With MVS, we obtain for Ga2In2NSb3 (P3m1) (+2.4% shear deformation between [11-20] and [0001]) a density of states within about 0.2 eV of the Fermi energy of 0.108 states/eV per atom.
Calculations on Ba2La2NaAgS6 (Amm2) with PET-OMat-S (machine-learned potential) yield a max. Γ phonon freq. (computed cell) of 297.9 cm⁻¹.
With r2SCAN meta-GGA, we obtain for AlZn2Zr (Amm2) a density of states within about 0.2 eV of the Fermi energy of 0.510 states/eV per atom, an average Fermi velocity of 4.697 10⁵ m/s, an isotropically averaged Drude plasma energy of 4.668 eV and a ρ_0λ averaged over transport directions of 12.71 10⁻¹⁶ Ω m².
Calculations on CoNi4Pd (Cmmm) (+0.75% equibiaxial strain in (001)) with PET-OMat-S (machine-learned potential) yield a strain-induced change in total energy of 0.929 meV atom⁻¹ and an average in-plane stress (tensile positive) of 1.675 GPa.
Calculations on MoS3SeW (P3m1) with rev-vdW-DF2 (remark: without LO-TO splitting) yield a highest Γ-point phonon frequency of 454 cm⁻¹.
With mBEEF, we obtain for SnZr2 (I4/mmm) a volume of 22 Å^3/atom.
With MACE-MPA-0 (machine-learned potential), we obtain for PbTi5 (Cmmm) a volume of 18 Å^3/atom.
With HSE06 hybrid DFT, we obtain for AsBi2PSc4 (P2/m) (+1.8% shear deformation between [010] and [001]) a computed energy gap of 0.0 eV.
With DFT (PBEsol), we obtain for Ir3Zn (P4/mmm) a volume of 14 Å^3/atom.
Calculations on AlNbO4 (F-43m) (at a pressure of 4 GPa) with DFT (PBEsol) yield a wavenumber of the lowest-lying optical phonon at the Brillouin zone centre (negative if imaginary) of -104.5 cm⁻¹, a relative permittivity ε_r (electronic contribution, averaged over directions) of 2.314, a n_avg (long-wavelength limit, mean over directions) of 1.521 and a Δn (n_e − n_o) of 0.000.
With r2SCAN meta-GGA, we obtain for BrO4Sb3 (P4/mmm) a harmonic average of the effective mass of holes over crystal directions of 1.299 mₑ and a median of the optical transition energies of 5.685 eV.
With vdW-DF3-opt1, we obtain for C49 HfSi2 (at a pressure of 16 GPa) a volume of 15 Å^3/atom. Experimentally, HfSi2 (Cmcm) at ambient pressure has a volume of 16.23 Å³/atom (diffraction).
Calculations on K3SSc3Se2Te3 (Cm) (under uniaxial strain of +1.6% in the [100] direction) with HISS yield a computed minimum direct band gap of 2.707 eV.
With PBEsol+DMFT, we obtain for CdCo2Sc (C2/m) a computed energy gap of 0.0 eV.
With HSE06 hybrid DFT, we obtain for IrPd (P4/mmm) a computed energy gap of 0.0 eV.
Calculations on Ag4In3Sb4Sn (Pm) with PET-OMAD-S (machine-learned potential) yield a bulk modulus B of 68 GPa.